First-principles data

DFT (r2SCAN) gives TiNbCu$_{2}$Ge$_{4}$ (P4mm) a shear modulus of 88.6 GPa, an elastic modulus (E) of 220 GPa, a Poisson's ratio σ of 0.24, a density ρ of 7.73 g cm⁻³, a bulk modulus (K) of 140 GPa and an A$_{U}$ of 0.25.

r²SCAN+rVV10 gives La2YTe4 (I-42d) an unscreened free-carrier plasma energy ħω_p of 2.15 eV, a smallest principal Drude plasma energy ħω_p of 2.07 eV, a lowest plasmon energy ħω_pl of 15.26 eV, an opaque-surface solar absorptance α$_{sol}$ of 68 %, a luminous transmittance T$_{lum}$ for a 10 nm thin film of 48 % and a hyperbolic window width of 0.00 eV.

DFT (r2SCAN) predicts that AgPd$_{2}$Se$_{3}$ (P$\bar{3}$m1) has a Drude plasma energy ħΩ_p of 0.59 eV, an rms electron group velocity at E$_{F}$ of 2.69 ×10⁵ m/s, an interconnect figure of merit ρλ of 509 ×10⁻¹⁶ Ω m², a smallest principal plasma frequency of 0.36 eV, a largest principal plasma frequency of 0.68 eV and a resistivity–mean free path product along the best axis of 421 ×10⁻¹⁶ Ω m².

DFT (r2SCAN) predicts that Zr12TiAl3 (P4/mmm) has a Zr 4d PDOS per atom integrated over occupied states of 3.1, a barycentre of the filled part of the Zr 4d band referenced to the Fermi energy of -1.49 eV, a Ti 3d PDOS per atom integrated over occupied states of 2.7, a barycentre of the filled part of the Ti 3d band referenced to the Fermi energy of -1.15 eV, an Al 3p PDOS per atom integrated over occupied states of 2.4 and a barycentre of the filled part of the Al 3p band referenced to the Fermi energy of -2.25 eV.

DFT (r2SCAN) predicts that Am$_{2}$(CN$_{2}$)$_{3}$ (C2/m) has an unsigned on-site spin magnetic moment (Am, w/ SOC) of 5.35 Bohr magnetons and a total spin moment M$_{spin}$ with spin–orbit coupling (SOC) of 11.69 μB per formula unit.

DFT (r2SCAN) gives TiNiGa (P6$_{3}$/mmc) a net spin moment of 0.00 Bohr magnetons per atom.

r²SCAN+rVV10 gives NpO$_{2}$I (P2$_{1}$/m) a hole mass along the a-axis of 0.50 m_0 and a m$_{h}$* along b of 3.4 m_0.

r²SCAN+rVV10 gives (C$_{6}$H$_{10}$O$_{4}$N$_{2}$)Cl$_{2}$ (P$\bar{1}$) an atomic volume of 9.3 Å^3/atom. Experimentally, it has a volume of 9.84 Å³/atom (296 K, diffraction).

r²SCAN shifted to the HSE06 gap predicts that BaAu2P4 (Fddd) has a n$_{∞}$ of 3.39, an optical dielectric constant of 11.5, a refractive index at 589 nm of 4.21, an optical birefringence (λ → ∞) of 0.561, a birefringence at a wavelength of 589 nm of 0.922 and an optical absorption edge at 1 μm⁻¹ (direct transitions only) of 1.31 eV.

r²SCAN+rVV10 gives Sr$_{4}$OBr$_{6}$ (P6$_{3}$mc) an average QTAIM charge of Sr of 1.59 e, an average QTAIM charge of O of -1.50 e and an average QTAIM charge of Br of -0.81 e.

DFT (r2SCAN) gives CrPt$_{6}$Cu$_{5}$ (Immm) a bulk modulus B$_{0}$ of 213 GPa.

DFT (r2SCAN) gives La3IrPt2Zn3 (P-62m) a formation enthalpy of -0.87 eV/atom.